Calculated properties

Within r²SCAN+rVV10, diindium trisulfide (No. 156) (treated as non-magnetic) is found to have an average volume per atom of 24.0 Å³/atom. In the lab, In2S3 (R-3c) shows a volume of 21.83 Å³/atom (diffraction). Within r2SCAN meta-GGA, Ca2Pd2O5 (No. 6) is found to have an average volume per atom of 12.5 Å³/atom. Cs2MoOCl5 (Cmcm) was studied in r²SCAN+U+rVV10, where its G equals 9 GPa and its elastic modulus equals 24 GPa. Ba3Cu2Ga (No. 156) was studied in r2SCAN meta-GGA, where its ΔE_f equals -0.15 eV per atom. Ac8Ru4O19 (No. 81) was studied in r2SCAN meta-GGA, where its G equals 50 GPa and its elastic modulus equals 131 GPa. Ag5AlS4 (No. 4) was studied in r²SCAN+rVV10, where its ρ equals 5.91 g cm⁻³, its formation energy ΔE_cp relative to the most competing phases equals 44 meV/atom and its cohesive energy E_c equals 3.57 eV per atom. Within r²SCAN+U, Zn2FeScO5 (Pnnm) is found to have a ΔE_f of -2.30 eV per atom. Na3CdOF3 (No. 123) was studied in r2SCAN meta-GGA, where its ΔE_f equals -2.51 eV per atom. Within r2SCAN meta-GGA, the (11-22) surface of Ba3CrS5 (P63/mcm) is found to have a surface energy of 0.50 J m⁻². Within r²SCAN+DMFT at 600 K, paramagnetic, ScVN2 (No. 166) (double counting: following, bands: r2scan, kelvin: 600) is found to have an E_g (DMFT, paramagnetic) of 0.0 eV, a maximum persistent local moment μ_loc (one Cartesian component, paramagnetic DMFT) of 0.57 μ_B and a largest instantaneous local magnetic moment along one axis from DMFT of 1.81 μ_B. Within r2SCAN meta-GGA, Hf3InN (No. 63) is found to have a ΔE_f of -0.96 eV per atom. Within r²SCAN+U+rVV10, YBiCoO6 (No. 14) is found to have a net magnetic moment μ of 0.00 μB/atom. VMn3Al2C2 (No. 194) was studied in r2SCAN meta-GGA (remark: the magnetic order is undecided), where its net magnetic moment μ equals 0.92 μB/atom. NaMn3CrTe5 (No. 40) was studied in r2SCAN meta-GGA, where its net magnetic moment μ equals 0.00 μB/atom. half-Heusler LiMgBi was studied in AFQMC on cohesion (against r²SCAN+rVV10), where its AFQMC correction to the cohesive energy equals 0.00 eV per atom. Within r²SCAN+DMFT at 600 K, Ba2Nb5O9 (No. 123) is found to have a magnetic-ion share of the DMFT DOS at the gap edge where that share is smaller (0 if gapless or if a wide band sets the gap) of 0.00 %.